Computed values

At the HSE06 level, Pb substituting for Sr (10-fold site) in Sr$_{4}$OCl$_{6}$ in P6$_{3}$mc (1-in-16 replacement) shows a length of lattice vector a of 9.525 Å, a lattice constant c of 7.248 Å, a mean distance between the dopant and the closest atom of 2.208 Å and a relative change in mean atomic volume of 0.122 %.

At the vdW-DF2 level, a free-standing 2D crystal of CaFAt in P4/nmm (2L) shows an ionization energy of 6.0 eV.

At the r2SCAN+SOC level, Ta2Mo9 in P-1 shows a DOS within ~0.4 eV of E$_{F}$ of 0.477 states/eV per atom.

In the lab, GaAl2N3 (alloy, P63mc) shows a band gap of 4.87 eV (film, optical transmittance and reflectance). According to LDA, a neutral N vacancy (next to 2 Al and 2 Ga) in GaAl$_{2}$N$_{3}$ in I-4m2 (54-atom simulation cell) has a theoretical width of the largest electronic gap close to E$_{F}$ of 2.481 eV and a theoretical HOMO-LUMO energy gap ΔE$_{HL}$ of 0.000 eV.

At the LDA level, WC-type HfS(11-20) surface in P-6m2 (10.1-Å-thick slab) shows a DOS within ~0.2 eV of E$_{F}$ of 0.782 states/eV per atom.

According to HSE06, Si substituting for O (site 1 of 2) in BaNi$_{4}$O$_{8}$ in R-3m (1-in-16 replacement) has a net spin magnetic moment per cell of 10 μB and a maximum spin magnetic moment on a single atom of 1.659 μB.

At the r²SCAN level, the (100) surface of Hf4TiC5 in I4/m (14.4 Å film) (remark: doubtful) shows a DOS within ~0.2 eV of E$_{F}$ of 0.112 states/eV per atom.

At the TM level, Br substituting for Se (site 2 of 5) in Hf$_{5}$S$_{3}$Se$_{5}$Te$_{2}$ in P3m1 (1-in-15 replacement) (remark: doubtful: it includes the strain energy of another functional's geometry) shows a substitutional energy of 0.0 eV.

At the r2SCAN+rVV10 level, In substituting for Sc in ScS in P6$_{3}$/mmc (1-in-16 replacement) shows a substitutional energy of 4.4 eV.

At the PBEsol level, Rb$_{2}$InBr$_{5}$ in P4/mmm shows an E$_{form}$ of -1.4 eV atom⁻¹.

At the r²SCAN level, N substituting for O in Zr$_{3}$NbO in R-3m (1-in-7 replacement) shows a substitutional energy of 1.6 eV.

According to r²SCAN, Ta$_{3}$W$_{2}$Mo$_{2}$ in Fmmm has a length of lattice vector a of 3.202 Å, a b-axis length of 4.608 Å, a lattice constant c of 31.51 Å, a density of 15.75 g/cc, a mean distance to the closest neighbouring atom of 2.722 Å and an average bond length from Ta to its 8 closest atoms of 2.806 Å.